Calculated properties

1. CrScH4 in #123, treated as non-magnetic: DFT-r2SCAN mean atomic volume 7.1 A^3/atom
2. CuCr2O12S2 in #14: DFT-r2SCAN (remark: the magnetic order is undecided) maximum on-site magnetic moment 1.73 μB, magnetisation μ0M 0.00 T, min(E_non-FM) − EFM -16 meV per magnetic atom
3. HfZnF6 in #225: DFT-r2SCAN total magnetic moment per atom 0.00 Bohr magnetons per atom
4. LaAgO2 in P63/mmc: r²SCANh calculated lowest direct bandgap 4.17 eV, ρ 5.97 g/cm^3, energy above the convex hull of competing phases -2 meV atom⁻¹
5. Al2CoFe in #225, treated as non-magnetic: DFT-r2SCAN bulk modulus K 199 GPa
6. Al2CdAu2 in #115: DFT-r2SCAN ΔHf -0.14 eV atom⁻¹
7. Fe3LiO5 in #12: r²SCAN+U (remark: the magnetic order is undecided) total magnetic moment per atom 0.00 Bohr magnetons per atom
8. NaPr(CO3)2 in Pmc21: DFT-PBE mean atomic volume 12.1 A^3/atom
9. Bi3GdO4Cl4 in #25: r²SCAN+D3 calculated lowest direct bandgap 3.23 eV
10. KLi6AsSe2 in R-3m: DFT-r2SCAN mean atomic volume 18.2 A^3/atom
11. MnCa3Li5N6 in #62: DFT-r2SCAN total magnetic moment per atom 0.00 Bohr magnetons per atom
12. UCdSr2O6 in #14: PET-OMat corrected by r²SCAN average linear CTE (300–1200 K, MD with a DFT-corrected MLIP) 13.1 10⁻⁶/K, magnitude of the average coefficient of linear thermal expansion between 300 and 1200 K 13.1 10⁻⁶/K, highest minus lowest linear CTE along the crystallographic axes (300 to 1200 K, molecular dynamics with a DFT-corrected force field) 17.8 10⁻⁶/K
13. VTi2BN2 in #63, treated as non-magnetic: DFT-PBE mean atomic volume 9.5 A^3/atom
14. HfTaO3N in P21: an optimally tuned hybrid with spin-orbit coupling calculated bandgap 4.24 eV; vs measured: Ta0.5Hf0.5N0.5O1.5 (alloy, P21/c): band gap = 2.27 eV (diffuse reflectance)
15. MnNiK2O4 in #82: DFT-r2SCAN ΔHf -1.63 eV atom⁻¹
16. Ni3Te2S2 in #166: DFT-r2SCAN calculated bandgap 0.00 eV
17. ThPa2U in I4/mmm: DFT-r2SCAN ρ 14.96 g/cm^3, energy above the convex hull of competing phases 173 meV atom⁻¹, cohesive energy of the solid 5.87 eV atom⁻¹, density of states at the Fermi energy 1.98 per eV per atom
18. Os4PaB4 in #86: DFT-r2SCAN mean atomic volume 12.5 A^3/atom
19. Ti2CoGa in Fm-3m: DFT-r2SCAN calculated bandgap 0.00 eV
20. FeSbF6 in #148: r²SCAN+U calculated bandgap 2.03 eV
21. HfPtCu in Cmcm: the learned potential PET-MAD, at its own relaxed structure and not DFT's mean atomic volume of the MLFF-optimized structure 15.64 A^3/atom, ML-potential energy of formation for structures optimised with the same potential -0.719 eV atom⁻¹, MLIP energy above competing phases (MLIP-relaxed structures) 104 meV atom⁻¹
22. GaSe in #187: DFT-PBE mean atomic volume 28.8 A^3/atom; vs measured: volume = 24.14 Å³/atom (diffraction)
23. Cs2SiS3 in #12: r²SCAN+rVV10 ρ 3.32 g/cm^3, energy above the convex hull of competing phases -45 meV atom⁻¹, cohesive energy of the solid 3.96 eV atom⁻¹
24. ordered Th3Mg0.5Zn0.5C in #225: DFT-r2SCAN bulk modulus K 82 GPa
25. Li3Co2(PO4)(P2O7) in P1, element: Li: r²SCAN+U E_hull after complete Li extraction 107 meV atom⁻¹
26. Ca2BC3N3 in #44: DFT-r2SCAN mean atomic volume 14.5 A^3/atom
27. TlAlC2O6 in #148: DFT-r2SCAN mean atomic volume 12.1 A^3/atom
28. Mg2SrSb2 in #164: DFT-r2SCAN ΔHf -0.94 eV atom⁻¹
29. Ga4ZnCoLu in #123: r²SCAN, from the Fermi surface average plasma frequency 4.80 eV
30. Fe3Cu4O12 in #204: r²SCAN+U maximum on-site magnetic moment 3.30 μB, magnetisation μ0M 0.00 T, min(E_non-FM) − EFM -34 meV per magnetic atom
31. SeOBrCl3 in #1: optB86b-vdW mean atomic volume 26.6 A^3/atom
32. AlKO2 in #92: DFT-HSE06 calculated bandgap 5.55 eV